Calculated properties

| formula | symmetry | system | theory | remark | result | experiment |
|---|---|---|---|---|---|---|
| Hf2ZrSSe5 | No. 8 | ε_biax = -1% in the (001) plane | DD-r2SCANH | - | theoretical E_g (direct) 2.069 eV | - |
| AlNH2 | No. 8 | using the GaNH2 cell parameters | RS-DDH | - | theoretical E_g (direct) 6.774 eV | - |
| Pb2SSe | No. 12 | -3% (001) biaxial strain, out-of-plane dimension fixed | hybrid DFT (HSE06) | - | theoretical E_g (direct) 0.574 eV | unstrained PbS0.5Se0.5 (alloy, Fm-3m): band gap = 0.33 eV (300 K) |
| Ge3SiO8 | No. 65 | - | LAK | - | theoretical E_g (direct) 3.090 eV | - |
| calcium zinc oxide (CaZn7O8) | No. 156 | +2.25% (10-10) biaxial strain, out-of-plane dimension fixed | hybrid DFT (HSE06) | - | theoretical E_g (direct) 2.669 eV | - |
| scheelite-type lutetium orthovanadate | No. 88 | applied [100]–[001] shear of +3% | TASK | - | theoretical E_g (direct) 3.284 eV | unstrained LuVO4 (I41/amd): band gap = 3.8 eV (single crystal) |
| lithium silver iodide (Li4AgI5) | No. 160 | - | r2SCAN+D3(BJ) | - | theoretical E_g (direct) 3.065 eV | - |
| CuHg2AlS4 | I-4 | - | B3PW91 | - | theoretical E_g (direct) 1.643 eV | - |
| ZnSiN2 | I-42d | - | HISS | - | theoretical E_g (direct) 5.467 eV | - |
| HgGeCl6 | No. 148 | - | RS-DDH | - | theoretical E_g (direct) 2.943 eV | - |
| orthorhombic GeS | Pnma | +1.6% uniaxial strain along [001] | DFT (LDA) | doubtful: it relaxed to a cell whose proportions differ from the given one's by over 8% | theoretical E_g (direct) 1.067 eV | unstrained GeS (Pnma): smallest direct gap = 1.59 eV (single crystal, 295 K, photoreflectance) |
| cesium rubidium lead iodide (CsRbPb2I6) | No. 31 | - | DFT (r2SCAN) | - | theoretical E_g (direct) 2.894 eV | - |
| gallium aluminum phosphide (GaAl2P3) | No. 44 | - | PBEsol+D3(BJ) | - | theoretical E_g (direct) 1.780 eV | - |
| arsenopyrite-type iridium pernitride | - | uniaxial strain ∥ [100]: +0.75% | mBJ | - | theoretical E_g (direct) 1.268 eV | - |
| AuCuAl2Se4 | I-4 | - | CAM-B3LYP | - | theoretical E_g (direct) 4.436 eV | - |
| Sn3S2Se4 | P3m1 | - | sX-LDA | - | theoretical E_g (direct) 1.418 eV | - |
| MgZn3S4 | P-43m | - | GW (G0W0@r2SCAN) | - | theoretical E_g (direct) 3.902 eV | Zn0.75Mg0.25S (alloy, P63mc): band gap = 3.95 eV (film, 300 K, optical transmission) |
| barium strontium zirconium oxide (BaSrZr2O6) | No. 44 | using the BaSrPb2O6 cell parameters | MS2 | - | theoretical E_g (direct) 3.666 eV | - |
| Al5AsSb4 | No. 160 | uniaxial strain ∥ [1-100]: +1% | hybrid DFT (HSE06) | - | theoretical E_g (direct) 1.049 eV; strain energy E_s 0.781 meV/atom; uniaxial stress σ (positive in tension) 0.896 GPa | - |
| Al3AsSb2 | No. 186 | - | DFT (r2SCAN) | - | theoretical E_g (direct) 0.758 eV | - |
| ScBiSbInO6 | No. 146 | under 2 GPa | DFT (r2SCAN) | - | theoretical E_g (direct) 3.494 eV | - |
| AgSbO2 | No. 15 | - | DFT-PBEsol | - | theoretical E_g (direct) 0.960 eV | - |
| MgCdSSe | No. 160 | ε_biax = -0.75% in the (0001) plane | hybrid DFT (HSE06) | - | theoretical E_g (direct) 2.312 eV; strain energy E_s 0.998 meV/atom; average in-plane normal stress (+ tensile, − compressive) -0.732 GPa | - |
| mercury lead selenide (HgPbSe2) | No. 26 | - | mBJ | - | theoretical E_g (direct) 1.760 eV | - |